DFT results

hybrid DFT (HSE06) predicts that ZnCdHg4S2Se4 (Cm) (+4.5% biaxial strain in the (100) plane) has a theoretical E_gap of 0.40 eV.

DFT (r2SCAN) predicts that Sc2InSe (R-3m) (+3% uniaxial strain along [11-20]) has a mean density of states in a window of roughly ±0.2 eV centred on E_F of 0.523 states/eV per atom, a mean carrier speed at the Fermi energy of 4.074 10⁵ m/s, a strain energy per atom of 4.071 meV per atom and a uniaxial stress (tension positive) of 1.931 GPa.

DFT-PBEsol gives Mg2Hg2STe3 (R3m) a formation energy from the elements of -0.49 eV per atom.

r2SCAN+D4 gives C2Cl4N3P (Cmcm) (-0.75% biaxial strain in the (010) plane) a cell volume per atom of 19.2 Å^3/atom.

DFT (r2SCAN) gives Cr2Ir (Fd-3m) a mean density of states in a window of roughly ±0.2 eV centred on E_F of 0.679 states/eV per atom.

GFN1-xTB (tight binding) gives Si3Ge7 (I-4m2) (+1.6% uniaxial strain along [100]) a strain energy per atom of 1.831 meV per atom and a uniaxial stress (tension positive) of 1.529 GPa.

hybrid DFT (HSE06) predicts that C14H18Br2At2N2 (P-1) (at 3 GPa) (remark: doubtful: the cell isn't fully relaxed) has a theoretical E_gap of 3.30 eV.

DFT (LDA) gives Ir2TiGa (Fm-3m) (on the lattice of Ir2ZnGa) a theoretical E_gap of 0.00 eV.

PBEsol+DMFT gives Mo3VS8 (P-6m2) a largest persistent d-electron local moment in the paramagnet of 0.476 μ_B, an instantaneous d-shell moment (maximum over sites) of 1.813 μ_B and a mass enhancement m*/m of 1.430.

SevenNet-l3i5 (machine-learned potential) predicts that TaNi5 (P4/mmm) (remark: without LO-TO splitting) has a highest optical phonon frequency at Γ of 238 cm-1.

DFT-PBEsol predicts that AgW3 (Fm-3m) (on the lattice of FeW3) has a mean distance to the closest neighbouring atom of 2.667 Å and a ⟨d⟩ from the Ag site to its 8 NNs of 2.667 Å.

hybrid DFT (HSE06) predicts that Rh5Pt (Cmmm) has a Debye temperature derived from elastic moduli of 460.4 K.

SevenNet-0 (machine-learned potential) gives Co2Si3 (P-4c2) a cell volume per atom of 12.3 Å^3/atom.

PET-OMAD-S (machine-learned potential) gives γ-Si3N4 (Fd-3m) (+1.6% uniaxial strain along [110], other dimensions held) a strain energy per atom of 4.430 meV per atom and a uniaxial stress (tension positive) of 10.46 GPa.

DFT (r2SCAN) predicts that Al4B3N6P (R3m) has a unit-cell parameter a of 2.983 Å, a unit-cell parameter c of 51.34 Å, a density of 3.215 g cm⁻³ and a mean distance to the closest neighbouring atom of 1.716 Å.

DFT (LDA) gives GaB3N4 (Imm2) (at 4 GPa) (remark: doubtful) a hole conductivity effective mass (directional harmonic mean) of 0.761 m0.

DFT-PBEsol gives Pd2AgSn (Pmmm) a mean density of states in a window of roughly ±0.4 eV centred on E_F of 0.473 states/eV per atom.

HISS gives MgCoNi3O8 (R-3m) (-3% biaxial strain in the (11-20) plane) (remark: doubtful: the cell isn't fully relaxed) a theoretical E_gap of 0.00 eV.

rev-vdW-DF2 gives RuS2 (P63/mmc) a cell volume per atom of 17.6 Å^3/atom. When RuS2 (Pa-3) is measured, the volume is 14.72 Å³/atom (diffraction).

DFT (r2SCAN) gives Ga2Sn4BiAs (P1) a cell volume per atom of 31.4 Å^3/atom.

DFT (r2SCAN) predicts that CdZn4Se3Te2 (Cm) has a Debye temperature derived from elastic moduli of 235.5 K.

PET-MAD-S 1.6 (machine-learned potential) predicts that GaAl3N2As2 (Cm) (-1% biaxial strain in the (010) plane) has a cell volume per atom of 15.6 Å^3/atom.

rVV10 gives SbSe2 (C2/m) (+2% biaxial strain in the (001) plane, other dimensions held) an electron effective mass m* of 0.14 m0.

mTASK predicts that SrPtCl6 (R-3m) (remark: doubtful) has an electron effective mass m* of 0.43 m0.

HSE06+D3 predicts that Sc4Se3Te3 (R-3m) (+1.5% biaxial strain in the (0001) plane) has a lattice strain Δd/d_0 of the (0001) planes of -0.798 %.

DFT (r2SCAN) gives CaSiSeO6 (P312) an incompressibility of 141 GPa.

PET-OMat-S (machine-learned potential) gives ScCrFe2C (P4/mmm) a G_VRH of 89.06 GPa, a Hill Young's modulus E_H of 223.7 GPa, a c11 of 293.8 GPa, a c12 of 102.5 GPa, a c13 of 65.36 GPa and a c33 of 320.3 GPa.

DFT-PBEsol predicts that Ga2S2Te (I41md) (+1% uniaxial strain along [100]) has a strain energy per atom of 0.338 meV per atom and a uniaxial stress (tension positive) of 0.529 GPa.

MACE-MPA-0 (machine-learned potential) predicts that Mn3FeCo4 (I4/mmm) has a formation energy from the elements of 0.01 eV per atom.

hybrid DFT (HSE06) predicts that orthorhombic germanium monotelluride (at 2 GPa) (remark: doubtful) has a theoretical E_gap of 0.27 eV. When GeTe (amorphous) at ambient pressure is measured, the optical gap is 0.7 eV (298 K, Tauc gap).

TPSS gives Pb2MoWO8 (I-4) a hole conductivity effective mass (directional harmonic mean) of 1.451 m0.

HSEsol gives Pt16ZrBi (C2/m) a cell volume per atom of 15.4 Å^3/atom.